Calculated properties

At the r2SCAN+rVV10 level, trigonal ZrNS (space group P-3m1) shows a theoretical Eg of 0.00 eV. According to DFT-HSE06, TaSbO3 (space group P-1) has a theoretical Eg of 2.05 eV. At the r2SCAN+rVV10 level, KCo2As2 (space group I4/mmm) shows a theoretical Eg of 0.00 eV. Measurements on it find a band gap of 0 eV (a metal, no gap). At the DFT-HSE06 level, chalcopyrite CdSnP2 (space group I-42d) shows a theoretical Eg of 1.15 eV. As measured, CdSnP2 (I-42d) has a band gap of 1.17 eV (chalcopyrite, 298 K, direct). At the r2SCAN+rVV10 level, rhombohedral sodium silver oxide (Na3AgO2) (space group R-3c) shows a theoretical Eg of 2.43 eV. According to DD-r2SCANH with spin-orbit coupling, AgBS3 (space group P21/c) has a theoretical Eg of 2.83 eV. According to DFT-HSE06, rhombohedral yttrium iodide (YI9) (space group R-3c) has a theoretical Eg of 2.27 eV. At the DFT-HSE06 level, rhombohedral Na2Mg(CO3)2 (space group R-3) shows a theoretical Eg of 6.58 eV. At the DFT-HSE06 level, orthorhombic MnFeBO4 (space group Pnma) shows a theoretical Eg of 2.16 eV. According to DFT-HSE06, rhombohedral Ag2TeBr6 (space group R-3) has a theoretical Eg of 2.92 eV. According to DFT-HSE06, rhombohedral barium thorium bromide (BaThBr6) (space group R-3) has a theoretical Eg of 5.34 eV. At the DFT-HSE06 level, cubic MgZrF6 shows a theoretical Eg of 9.15 eV.